{"formula": "antifluorite K₂S", "case": "at 6 GPa", "xc": "GW (G0W0@PBE)", "calculated band gap E_g [eV]": 4.68}
{"formula": "tetragonal ordered Sc₀.₅In₀.₅N", "sg": "P4̄m2, #115", "xc": "PET-OMat-S (machine-learned potential)", "average volume per atom [A^3/atom]": 15.4}
{"formula": "HfTi2CN2", "sg": "P-3m1", "xc": "PET-OMat-S (machine-learned potential)", "K_0 [GPa]": 247}
{"formula": "rhombohedral InAlNSb", "sg": "R3m, #160", "xc": "MACE-MPA-0 (machine-learned potential)", "G_H [GPa]": 20.34, "VRH Young's modulus [GPa]": 55.01, "C11 [GPa]": 80.29, "C12 [GPa]": 44.68, "C13 [GPa]": 52.52, "C33 [GPa]": 109.9}
{"formula": "orthorhombic Mo₃Al", "sg": "Immm, #71", "xc": "DFT (r2SCAN)", "average volume per atom [A^3/atom]": 15.4}
{"formula": "tetragonal InBN₂", "sg": "P4̄m2, #115", "xc": "mBJ", "effective mass of electrons [m0]": 0.25}
{"formula": "monoclinic YScTa₂O₈", "sg": "P2, #3", "xc": "PET-OMAD-S (machine-learned potential)", "average volume per atom [A^3/atom]": 12.0}
{"formula": "hcp Cd", "sg": "P63/mmc", "case": "at 4 GPa", "experimental value": "Cd (P63/mmc) at ambient pressure: volume = 21.59 Å³/atom (diffraction)", "xc": "DFT (LDA)", "average volume per atom [A^3/atom]": 19.3}
{"formula": "calcite (CaCO₃)", "case": "-0.8% biaxial strain in the (0001) plane", "experimental value": "unstrained CaCO3 (calcite (Iceland spar), R-3c): density = 2.7 g/cm³ (290 K); unstrained CaCO3 (calcite, R-3c): a = 5.018, c = 17.141 Å (natural red vein calcite, minor impurities)", "xc": "DFT (PBEsol)", "length of lattice vector a [Å]": 4.967, "cell length c [Å]": 17.04, "mass per unit volume [g cm⁻³]": 2.738, "⟨d_NN⟩ [Å]": 1.504, "minimum distance from O to its nearest neighbors [Å]": 1.294, "longest O–neighbour distance in the first coordination sphere [Å]": 1.294}
{"formula": "tetragonal TiTa₂VC₄", "sg": "P4/mmm, #123", "xc": "DFT (r2SCAN)", "enthalpy of formation [eV atom⁻¹]": -0.79}
{"formula": "Mg3Lu2Sc", "sg": "P-3m1", "xc": "DFT (PBEsol)", "enthalpy of formation [eV atom⁻¹]": -0.02}
{"formula": "A15 V₃Si", "experimental value": "formation enthalpy = -37 kcal/mol (A15, 298 K)", "xc": "LAK", "remark": "doubtful: it includes the strain energy of another functional's geometry", "enthalpy of formation [eV atom⁻¹]": -0.44}